DFT-PBEsol run on Rb2K2Sr3CaSb4 [Fmm2, #42] finished: volume = 43 Å³/atom
r2SCAN+D3(BJ) run on AcAgOSe [P4/nmm, #129] finished: volume = 21 Å³/atom
DFT-r2SCAN run on Na4RaP2 [R-3m, #166], -3% strain applied along the [1-100] axis finished: volume = 26 Å³/atom
DFT-r2SCAN run on Mg2TeS [Cm, #8] finished: volume = 28 Å³/atom
DFT-PBEsol run on Sc4In2CN [P-3m1, #164] finished: volume = 17 Å³/atom
HISS+SOC run on Cd3Hg2ZnS6 [P3m1, #156] finished: volume = 24 Å³/atom
DFT-r2SCAN run on La7In [Fm-3m, #225], +1.5% strain applied along the [110] axis finished: volume = 34 Å³/atom
DFT-r2SCAN run on antiperovskite Sc3InN [Pm-3m], -3% uniaxial strain along [111] finished: volume = 17 Å³/atom; vs observed: unstrained Sc3InN (Pm-3m): volume = 17.60 Å³/atom (diffraction)
DFT-PBEsol run on MgCu2Ga [C2/m, #12] finished: volume = 14 Å³/atom
rVV10 run on PtSSe [P3m1, #156] finished: volume = 20 Å³/atom
r2SCAN+SOC run on LuCuGe [P6_3/mmc, #194] finished: volume = 18 Å³/atom
HISS run on HfTiCN [P2/m] finished: volume = 11 Å³/atom
PET-OMat-S (machine-learned potential) run on KNa2Sb [Fm-3m, #225] finished: volume = 30 Å³/atom
DFT-PBEsol run on YScGe2 [Amm2, #38] finished: volume = 20 Å³/atom
DFT-PBEsol run on CuFeI4 [I-4] (remark: not the ground state) finished: volume = 34 Å³/atom
rMS-RPBEl run on Sn2GeSi [Pmm2, #25], -0.75% strain applied along the [010] axis finished: volume = 28 Å³/atom
DFT-PBEsol run on Ba4H4IBr3 [I4mm, #107] finished: volume = 25 Å³/atom
DFT-PBEsol run on tetragonal HfO2 finished: volume = 11 Å³/atom; vs observed: HfO2 (P21/c): volume = 11.53 Å³/atom (diffraction)
DFT (LDA) run on Ga3Al5 [Cmmm, #65] finished: volume = 16 Å³/atom
vdW-DF3-opt2 run on NbRuIrCo [Pmmm] finished: volume = 14 Å³/atom
PET-OMAD-S (machine-learned potential) run on Pb4CdSTe4 [R-3m], +0.8% biaxial strain in the (0001) plane finished: volume = 31 Å³/atom
DFT-PBEsol run on GaAlN2 [P-4m2, #115], 5 GPa finished: volume = 11 Å³/atom
DFT-PBEsol run on AgCd2GaTe4 [I-42m, #121], -0.5% isotropic strain within the (001) plane finished: volume = 32 Å³/atom
BLYP run on NbSiP [P4/nmm, #129] finished: volume = 16 Å³/atom